DFT results

Calculations on spinel cadmium indium selenide (temperature: 300) with r2SCAN+rVV10 yield a lattice thermal conductivity along the c axis at 300 K (BTE, r2SCAN) of 2.84 W/m-K.
With r2SCAN meta-GGA, we obtain for YAlB$_2$O$_6$ (No. 148) (temperature: 300) a lattice thermal conductivity along the c axis at 300 K (BTE, r2SCAN) of 9.87 W/m-K.
Calculations on AgCu$_7$P$_{16}$ (No. 1) (temperature: 300) with r2SCAN meta-GGA yield a lattice thermal conductivity along the c axis at 300 K (BTE, r2SCAN) of 0.92 W/m-K.
Calculations on Cd$_3$Ag$_6$Sb$_4$Se$_9$S$_3$ (No. 146) (temperature: 300) with r2SCAN meta-GGA yield a lattice thermal conductivity along the c axis at 300 K (BTE, r2SCAN) of 0.34 W/m-K.
Calculations on BeLuAsTe (No. 156) (temperature: 300) with r2SCAN meta-GGA yield a lattice thermal conductivity along the c axis at 300 K (BTE, r2SCAN) of 8.21 W/m-K.
Calculations on Li3TaTe4 (P-43m) (temperature: 300) with r2SCAN meta-GGA yield a lattice thermal conductivity along the c axis at 300 K (BTE, r2SCAN) of 1.04 W/m-K.
With r2SCAN meta-GGA, we obtain for aluminum orthoniobate (AlNbO$_4$) (No. 109) (temperature: 300) a lattice thermal conductivity along the c axis at 300 K (BTE, r2SCAN) of 5.28 W/m-K. Experimentally, AlNbO4 (C2/m) has a thermal conductivity of 2 W/(m K) (polycrystal, 90.6% dense, 298 K, laser flash with DSC heat capacity).
Calculations on copper aluminium disulphide (CuAlS$_2$) (No. 115) (temperature: 300) with r2SCAN meta-GGA yield a lattice thermal conductivity along the c axis at 300 K (BTE, r2SCAN) of 8.49 W/m-K.